Computed values

compound  space group  system  measured  theory  remark  result
Sn2S3Se  P3m1, No. 156  -  -  HSE06@PBE  -  computed direct gap Eg,dir 1.918 eV
wurtzite AlP  P6_3mc, No. 186  under an applied pressure of 3 GPa  AlP (F-43m) at ambient pressure: smallest direct gap 3.62 eV  PBEsol+D3(BJ)  -  computed direct gap Eg,dir 2.436 eV
BiCuSCl2  Cmcm, No. 63  -1% [010] uniaxial strain  unstrained BiCuSCl2 (Cmcm): volume 21.81 Å³/atom (diffraction)  DFT (PBE)  -  atomic volume 22.6 Å³/atom
NiO  P4_2/mmc, No. 131  -  NiO (Fm-3m): formation enthalpy -1.242 eV/atom (298.15 K)  revPBE  doubtful: it includes the strain energy of another functional's geometry  enthalpy of formation -0.67 eV/atom
monoclinic AlGaO3  C2/m, No. 12  -3% equibiaxial strain in (001)  -  DFT (PBEsol)  -  maximum first-shell bond length around aluminum 1.792 angstrom; perpendicular strain ε⊥ along the (001) normal 2.093 %
Sc2RhLi  Fm-3m, No. 225  -  -  SevenNet-0 (machine-learned potential)  -  lowest optical phonon frequency at Γ (imaginary shown as negative) 45.66 1/cm
V2TiHfO8  Imm2, No. 44  +0.8% equibiaxial strain in (001)  -  DFT-LDA  -  maximum first-shell bond length around vanadium 1.981 angstrom; perpendicular strain ε⊥ along the (001) normal -0.600 %
Mo2Ti2CN  I-4m2, No. 119  under an applied pressure of 12 GPa  -  DFT (PBE)  -  average DOS within approximately ±0.2 eV of the Fermi level 0.793 states/eV per atom
Ni6CoMn  P4/mmm, No. 123  -  -  DFT (PBEsol)  -  average DOS within approximately ±0.2 eV of the Fermi level 1.200 states/eV per atom; spin polarisation near the Fermi level -63.59 %; largest atomic spin magnetic moment 3.339 μB
Ti2ZrHfBa4O12  Amm2, No. 38  +2% equibiaxial strain in (100)  -  DFT (PBE)  -  strain energy Es 8.315 meV atom⁻¹; mean biaxial stress (tension positive) 4.424 GPa
Pt3Cs2S2Se2  Fmm2, No. 42  -  -  RPBE  doubtful  electron effective mass m* 1.05 m₀
chalcopyrite-type ZnSiP2  -  lattice parameters set to ZnGeP2 values  unstrained ZnSiP2 (I-42d): electron mass 0.11 m_e (300 K, Hall effect)  DFT (PBE)  doubtful  electron effective mass m* 0.33 m₀